DFT results

orthorhombic NiPdPtMn in Pmmm, No. 47 (strained +1.8% in shear between [001] and [100]) was studied in SevenNet-0 (machine-learned potential), where its energy relative to the unstrained cell equals 0.984 meV/atom and its shear stress equals 1.278 GPa. monoclinic NiPtGeSi in Pm, No. 6 (biaxial ε∥ = +3%, (001) plane) was studied in PET-OMat-S (machine-learned potential), where its energy relative to the unstrained cell equals 16.20 meV/atom and its mean in-plane stress, positive in tension equals 5.638 GPa. zinc-blende AlP in F-43m was studied in DFT-PBE, where its Poisson's ratio (Hill average) equals 0.260, its Vickers hardness (empirical estimate) equals 7.126 GPa, its longitudinal speed of sound in a polycrystal equals 7.939 km/s, its transverse speed of sound in a polycrystal equals 4.524 km/s and its elastic Debye temperature equals 543.7 K. Experimentally, AlP (F-43m) has a Vickers hardness of 9.4 GPa (zincblende) and a Debye temperature of 687 K (300 K). Within HSE06@PBE, defect chalcopyrite zinc indium selenide is found to have a calculated smallest direct gap of 1.702 eV. As measured, ZnIn2Se4 (I-4) has a smallest direct gap of 1.82 eV (thiogallate, 300 K, optical). tetragonal InNi2Nb in P4/mmm, No. 123 was studied in PET-OMat-S (machine-learned potential), where its energy of formation equals -0.13 eV per atom. trigonal ordered Sn0.25Ge0.75 in P3m1, No. 156 (biaxial ε∥ = +0.8%, (0001) plane) was studied in DFT-PBEsol, where its volume equals 26.0 Å³ per atom. Within DFT-r2SCAN, tetragonal LiZr in P4/nmm, No. 129 is found to have a density of 3.746 g/cm³, a mean distance to the nearest neighbour of 2.994 Å, a lattice constant a of 3.137 Å, a lattice constant c of 8.843 Å and a mean distance from the Li site to its 14 nearest neighbours of 3.292 Å. Within DFT-PBEsol, C49-titanium disilicide (uniaxial strain ε = +1.5% along [010]) is found to have a longest distance from Si to its first shell of neighbours of 3.138 Å and a mean transverse strain of -0.235 %. Within rev-vdW-DF2, orthorhombic ordered Sn0.5Ge0.5S in Pmn21, No. 31 (remark: doubtful) is found to have a mean electron mass of 0.25 electron masses. Ba2BiSbO6 in R-3 (-0.8% biaxial strain in the (10-10) plane) was studied in DFT-PBEsol, where its lattice constant c equals 14.51 Å, its density equals 7.546 g/cm³, its mean distance to the nearest neighbour equals 2.172 Å, its shortest distance from Bi to its first shell of neighbours equals 2.304 Å, its longest distance from Bi to its first shell of neighbours equals 2.312 Å and its strain normal to the (10-10) plane equals 0.856 %. As measured, unstrained Ba2BiSbO6 (R-3) has a = 6.057, c = 14.781 Å (diffraction). trigonal ordered AlSe0.75S0.25 in P3m1, No. 156 was studied in r2SCAN+D3(BJ), where its calculated smallest direct gap equals 2.716 eV. trigonal Zr4S2Se3Te3 in P3m1, No. 156 was studied in rVV10, where its volume equals 27.1 Å³ per atom. trigonal FeMoPBi in P3m1, No. 156 was studied in DFT-PBEsol, where its net moment equals 0.34 μB per atom. spinel manganese gallate was studied in MS2 (remark: doubtful), where its hole mass (harmonic mean over directions) equals 3.541 m_e. An ultrathin sheet of hafnium diselenide (HfSe2) was studied in DFT-HSE06, where its electron affinity equals 4.77 eV. Mn3RhN in Pm-3m was studied in DFT-PBEsol (remark: doubtful), where its density of states within about 0.2 eV of the Fermi level equals 1.293 states/eV per atom. Within DFT-PBE, InGa5As3Bi3 in P3m1 (remark: doubtful: it includes the strain energy of another functional's geometry) is found to have an energy of formation of -0.06 eV per atom. Within SevenNet-l3i5 (machine-learned potential), trigonal ordered In0.5Al0.5N in P3m1, No. 156 is found to have an energy of formation of -0.57 eV per atom. Within DFT (LDA), BaCO3 in P63/mmc is found to have an energy of formation of -2.47 eV per atom. Experiment gives BaCO3 (Pnma) a formation enthalpy of -2.521 eV/atom (298 K). A sheet of MgGeSe3 (on the lattice of CdGeSe3) was studied in DFT-PBEsol (remark: doubtful), where its work function equals 6.51 eV. orthorhombic Fe2YGdO6 in Pmc21, No. 26 was studied in PBE+U, where its volume equals 11.7 Å³ per atom. monoclinic ZnHgCd2Se4 in Cm, No. 8 was studied in DFT-r2SCAN, where its calculated smallest direct gap equals 0.342 eV. hexagonal lithium peroxide in P63/mmc, No. 194 (uniaxial strain ε = -0.5% along [11-20]) was studied in DFT-r2SCAN (remark: doubtful), where its hole mass (harmonic mean over directions) equals 2.684 m_e. Within rSCAN, SrPdCdGa2 in P4/nmm is found to have a calculated band gap of 0.00 eV.